Formula & Symmetry & System & Theory & Remark & Result & experiment \\
\hline
GeBi2Se4 & R-3m, rhombohedral & -1.6% (0001) biaxial strain & DFT (LDA) & - & density of states within about 0.2 eV of the Fermi level 0.443 states/eV per atom & - \\
BaCu3O4 & Pm-3n & - & LAK & doubtful: it includes the strain energy of another functional's geometry & formation energy -1.17 eV per atom & - \\
hcp Rh & P63/mmc & - & DFT (LDA) & - & volume 13.3 Å³ per atom & Rh (Fm-3m): volume 13.75 Å³/atom (diffraction) \\
ZnCdK2F6 & Fm-3m, cubic & at the lattice parameters of Rb2CdZnF6 & DFT-HSE06 & - & theoretical smallest direct gap 5.436 eV & - \\
Ir7Cr & Fm-3m, cubic & +3% (111) biaxial strain & PET-OMat-S (machine-learned potential) & - & volume 14.9 Å³ per atom & - \\
Na2CsSbSe4 & I-42m, tetragonal & uniaxial strain ε = +0.8% along [100] & DFT-r2SCAN & - & theoretical band gap 1.97 eV & - \\
BaRuPF & P4/nmm & - & PBEsol+DMFT & - & largest lasting moment of a d shell in the paramagnet 0.084 μB; largest instantaneous moment of a d shell 1.422 μB; mass enhancement of the quasiparticles 1.102 & - \\
SnBa2TeS6 & Pmn2_1, orthorhombic & - & DFT-PBEsol & - & formation energy -1.02 eV per atom & - \\
CuRhSrGe2 & I-4m2, tetragonal & - & DFT-r2SCAN & - & density of states within about 0.2 eV of the Fermi level 0.548 states/eV per atom & - \\
LiGdMg2 & I4/mmm, tetragonal & at the lattice parameters of Mg2GdAg & PBEsol+U & - & net magnetic moment 0.00 μB per atom & - \\
C10H10Au2Cl2N2O2 & P-1, triclinic & - & B1WC & - & theoretical smallest direct gap 3.280 eV & - \\
C7H8N4Te & P21 & - & r2SCAN+D4 & doubtful & hole mass (harmonic mean over directions) 4.872 m_e & - \\
Hf4N5 & C2/m & - & DFT-HSE06 & - & theoretical band gap 0.00 eV & - \\
LiC2O2 & C2/m, monoclinic & - & r2SCAN0 & - & volume 10.8 Å³ per atom & - \\
LaYO3 & Pm-3m & - & DFT-HSE06 & - & volume 15.7 Å³ per atom & - \\
Co2W & Fd-3m, cubic & - & SCAN & doubtful: it includes the strain energy of another functional's geometry & formation energy 0.11 eV per atom & - \\
Sc5P4S & I4/mmm & at 3 GPa & r2SCAN+rVV10 & - & density of states within about 0.2 eV of the Fermi level 0.186 states/eV per atom & - \\
Pt4PdNi7 & P-1 & - & EAM (force field) & without LO-TO splitting & highest zone-center phonon frequency 270 cm⁻¹ & - \\
Al4CuNi3 & Pmmm, orthorhombic & at the lattice parameters of Pt3CuAl4 & DFT-PBEsol & - & density of states within about 0.2 eV of the Fermi level 0.386 states/eV per atom & - \\
PtPdFe4B4 & P4/m, tetragonal & alternating spin-up and spin-down (001) planes & DFT-PBEsol & - & net magnetic moment 0.00 μB per atom & - \\
PtRu2NiGe4 & Pm & - & SOGGA11 & - & volume 15.4 Å³ per atom & - \\
GeSc2S4 & I-4m2 & - & PET-OMAD-S (machine-learned potential) & - & bulk modulus 71 GPa & - \\
Cs2MnF5 & P4/mmm & +1.5% biaxial strain in the (001) plane, other dimensions held & B1WC & not the ground state & net magnetic moment 0.50 μB per atom & - \\
SnInLaCa & Amm2, orthorhombic & - & PET-MAD-S 1.6 (machine-learned potential) & - & volume 31.2 Å³ per atom & - \\